Fe4N (Pm-3m): theory against experiment

### Bulk modulus
| source | value | notes |
|---|---|---|
| lab | 144.4 GPa | cubic, powder, 300 K, synchrotron XRD in diamond anvil cell |
| lab | 155 GPa | high-pressure X-ray diffraction at room temperature |
| DFT (PBEsol) | 157.7 GPa | calculated |
| SevenNet-l3i5 (machine-learned potential) | 549.2 GPa | calculated |
| PET-OMat-S (machine-learned potential) | 125.6 GPa | calculated |
| DFT (LDA) | 275.6 GPa | calculated |

### Young's modulus
| source | value | notes |
|---|---|---|
| lab | 159 GPa | powder, nanoindentation |
| DFT (LDA) | 318.5 GPa | calculated |
| PET-OMat-S (machine-learned potential) | 93.77 GPa | calculated |
| SevenNet-l3i5 (machine-learned potential) | 159.4 GPa | calculated |
| DFT (PBEsol) | 169.2 GPa | calculated |

### Density
| source | value | notes |
|---|---|---|
| lab | 7212 kg/m³, or 7.212 g/cm³ | E2_1 cubic |
| lab | 7.21 g/cm³ | roaldite, γ' |
| DFT (PBEsol) | 7.784 g/cm³ | calculated |
| DFT (LDA) | 8.138 g/cm³ | calculated |

### Lattice constant a
| source | value | notes |
|---|---|---|
| lab | 3.795 Å | - |
| DFT (PBEsol) | 3.7 Å | calculated |
| DFT (LDA) | 3.645 Å | calculated |

### Net moment
| source | value | notes |
|---|---|---|
| lab | 1.78 μB | saturation moment per atom, 0 K, absolute saturation |
| lab | 1.8 μB | saturation moment per atom, approximate, magnetometer |
| lab | 1.772 μB | saturation moment per atom, powder, magnetization |
| DFT (PBEsol) | 1.54 μB/atom | calculated |
| PW91 | 1.424 μB/atom | calculated |
| hybrid DFT (HSE06) | 2.195 μB/atom | calculated |
| DFT (r2SCAN) | 2.121 μB/atom | calculated |
| rSCAN | 2.164 μB/atom | calculated |
| r²SCAN+rVV10 | 2.111 μB/atom | calculated |
| DFT (PBE) | 1.986 μB/atom | calculated |
| LDA (VWN) | 1.444 μB/atom | calculated |
| vdW-DF-C09 | 1.716 μB/atom | calculated |
| WC | 1.477 μB/atom | calculated |
| revPBE | 1.734 μB/atom | calculated |
| DFT (LDA) | 1.338 μB/atom | calculated |
| LAK | 2.172 μB/atom | calculated |

### Formation energy
| source | value | notes |
|---|---|---|
| lab | -11.1 kJ/mol, or -0.023 eV/atom | formation enthalpy, roaldite, 298.15 K |
| PET-OMat-S (machine-learned potential) | -0.065 eV/atom | calculated |
| vdW-DF-C09 | -0.195 eV/atom | calculated |
| SevenNet-l3i5 (machine-learned potential) | -0.059 eV/atom | calculated |
| DFT (LDA) | -0.211 eV/atom | calculated |
| MACE-MPA-0 (machine-learned potential) | -0.063 eV/atom | calculated |
| DFT (PBEsol) | -0.1 eV/atom | calculated |